Ti2N (P-3m1)
functional: PET-OMat-S (machine-learned potential)
V/N: 12.5 Å3/atom
experiment: Ti2N (I41/amd): volume = 12.58 Å³/atom (diffraction)

Pb2ZnSeS2 (C2/c)
functional: r2SCAN
reciprocal of the direction-averaged inverse hole effective mass: 0.383 m_0

BaS3 (P-421m), +1.5% biaxial strain in the (001) plane, other dimensions held
functional: HLE17
theoretical band-gap energy: 2.13 eV
experiment: BaS3 (P-421m): band gap = 2.51 eV (nanostructure, diffuse reflectance)

monoclinic CuCdGaTe3 (Cm)
functional: TPSSh
theoretical band-gap energy: 0.77 eV

tetragonal BeMgZn2S4 (P-42m)
functional: LDA
static εr: 8.1

rhombohedral Ga2Al3P2Sb3 (R3m), at 1.5 GPa
functional: DD-RSH-CAM
theoretical band-gap energy: 0.96 eV

trigonal Re3Se4Te2 (P-3m1)
functional: rVV10
frequency of the lowest Γ-point optical mode (negative values denote imaginary frequencies): 16.53 1/cm

trigonal Ti5MoN6 (P-3m1)
functional: SevenNet-l3i5 (machine-learned potential)
elastic tensor component C44: 103.3 GPa
isotropic Poisson ratio (VRH): 0.349
polycrystalline longitudinal sound velocity: 8.307 km/s
speed of sound (shear waves, polycrystal): 3.998 km/s
Debye temperature ΘD from the average sound velocity: 626.5 K

trigonal ordered Mg0.125Zn0.875O (P3m1), -3% biaxial strain in the (0001) plane
functional: DD-r2SCANH
theoretical band-gap energy: 3.78 eV

hexagonal CsRbY2O4 (P-6m2)
functional: r2SCAN
remark: without LO-TO splitting
highest optical phonon frequency at Γ: 505 1/cm

orthorhombic BaPb3Se4 (Cmmm)
functional: PBEsol
V/N: 30.1 Å3/atom

MgHfO3 (R-3)
functional: HSE06
theoretical direct band gap: 6.327 eV